- PbBeSSe in Pmm2: PBEsol volume per atom 23.8 Å3/atom
- W2S3Se in P-3m1, +2.4% biaxial strain in the (0001) plane: PBE+D3(BJ) volume per atom 18.7 Å3/atom
- TiTe2 in P63/mmc: rev-vdW-DF2 volume per atom 27.5 Å3/atom [lab value: TiTe2 (P-3m1): volume 26.76 Å³/atom (diffraction)]
- TaMoCo4Ni2 in Amm2, +0.8% biaxial strain in the (010) plane: LDA volume per atom 11.2 Å3/atom
- Ta2NbGe6 in C222: PET-OMat-S (machine-learned potential) volume per atom 16.5 Å3/atom
- CoCuAl5 in Cm, -1.2% uniaxial strain along [010]: LDA volume per atom 13.6 Å3/atom
- Cd5SeTe4 in I4/mmm: r2SCAN volume per atom 27.3 Å3/atom
- Al6P5As in P-4m2: SevenNet-0 (machine-learned potential) volume per atom 21.2 Å3/atom
- Hf4Co7Ge6 in Im-3m, -2.4% biaxial strain in the (110) plane: PET-OMat-S (machine-learned potential) volume per atom 13.7 Å3/atom
- HfZrO4 in P21: PET-OMAD-S (machine-learned potential) volume per atom 11.1 Å3/atom
- SnGeO2 in Cm: rVV10 volume per atom 17.1 Å3/atom
- B2 LaMg: r2SCAN volume per atom 31.4 Å3/atom [lab value: volume 31.17 Å³/atom (diffraction)]
- LiZnPS4 in I-4, at 1 GPa: PBEsol volume per atom 20.2 Å3/atom [lab value: LiZnPS4 (I-4) at ambient pressure: volume 20.96 Å³/atom (diffraction)]
- LiTaO3 in P4/mbm: r2SCAN volume per atom 11.3 Å3/atom [lab value: LiTaO3 (R3c): volume 10.56 Å³/atom (diffraction)]
- Sc2Ge2S5 in P-3m1: rev-vdW-DF2 volume per atom 20.7 Å3/atom
- 2H-GaP, +4.5% biaxial strain in the (11-20) plane: PBEsol volume per atom 21.5 Å3/atom [lab value: unstrained GaP (F-43m): volume 20.24 Å³/atom (diffraction)]
- cinnabar HgTe: PBE volume per atom 33.5 Å3/atom [lab value: HgTe (F-43m): volume 34.01 Å³/atom (diffraction)]
- Ir5PdGe2Si in Amm2: PBE volume per atom 15.0 Å3/atom
- PbS2 in P42/nmc: LDA+SOC volume per atom 24.4 Å3/atom
- MnAg in Pm-3m: LDA (remark: not the ground state) volume per atom 14.9 Å3/atom
- CoAg2Al3 in P3m1, -2% uniaxial strain along [1-100]: EAM (force field) (remark: doubtful: it relaxed to a cell whose proportions differ from the given one's by over 8%) volume per atom 15.8 Å3/atom
- Li2MnCoP2 in P-4m2, -1% biaxial strain in the (001) plane: PBEsol volume per atom 13.0 Å3/atom
- Mg3Se2S in Cmc21, +1% biaxial strain in the (010) plane: PBEsol volume per atom 25.1 Å3/atom
- CdSn2ZnO4 in P4mm, at 2 GPa: r2SCAN+rVV10 volume per atom 14.3 Å3/atom